Formula	Space group	Case	Functional	Remark	Result	measured
AlBAs2	P-4m2	biaxial ε_∥ = +1%, (001) plane	PET-OMAD-S (machine-learned potential)	-	volume 18.3 Å³/atom	-
wurtzite silicon carbide	-	biaxial ε_∥ = +1.6%, (0001) plane	Tersoff (force field)	-	energy relative to the unstrained cell 9.486 meV/atom; mean in-plane stress, positive in tension 8.906 GPa	-
α-lithia	-	biaxial ε_∥ = +2.4%, (111) plane	PW91	-	theoretical band gap 5.09 eV	unstrained Li2O (Fm-3m): band gap = 8.0 eV
rock-salt titanium mononitride	Fm-3m	[111] axis strained uniaxially by +2%	RPBE	-	resistivity times mean free path, ρλ (in the basal plane) 6.059 10⁻¹⁶ Ω m²; resistivity times mean free path, ρλ (along c) 6.450 10⁻¹⁶ Ω m²; energy relative to the unstrained cell 4.618 meV/atom; uniaxial stress, positive in tension 7.919 GPa	-
AlB2-type YB2	P6/mmm	-	PBEsol	without LO-TO splitting	highest zone-center phonon 624 cm-1	-
rock-salt lanthanum phosphide	Fm-3m	-	MACE-MPA-0 (machine-learned potential)	-	volume 27.8 Å³/atom	volume = 27.18 Å³/atom (diffraction)
cadmium zinc sulfide CdZnS2	P3m1	-	Stillinger-Weber (force field)	-	volume 22.2 Å³/atom	-
TaW3	Cmmm	-	rev-vdW-DF2	without LO-TO splitting	highest zone-center phonon 210 cm-1	-
ruthenium oxide (RuO2)	P4_2/mnm	[001] axis strained uniaxially by -1%	PBEsol	-	volume 10.3 Å³/atom	unstrained RuO2 (P42/mnm): volume = 10.46 Å³/atom (diffraction)
Heusler LiNi2Sn	-	-	PBEsol	-	formation energy -0.30 eV/atom	-
AlBNAs	R3m	-	PET-OMat-S (machine-learned potential)	without LO-TO splitting	highest zone-center phonon 834 cm-1	-
TaGa3	I4/mmm	-	PET-OMAD-S (machine-learned potential)	-	volume 15.4 Å³/atom	volume = 16.05 Å³/atom (diffraction)